DFT results

formula & space group & case & method & volume [Å³/atom] & expt. \\
\hline
CuAu-type CuInSe2 & - & +3% biaxial strain in the (001) plane & PET-OMAD-S+D3(BJ) (machine-learned potential) & 23.6 & unstrained CuInSe2 (I-42d): volume = 24.30 Å³/atom (293 K, diffraction) \\
Sc4TiVNi6 & C2/m & at 5 GPa & DFT (PBEsol) & 13.9 & - \\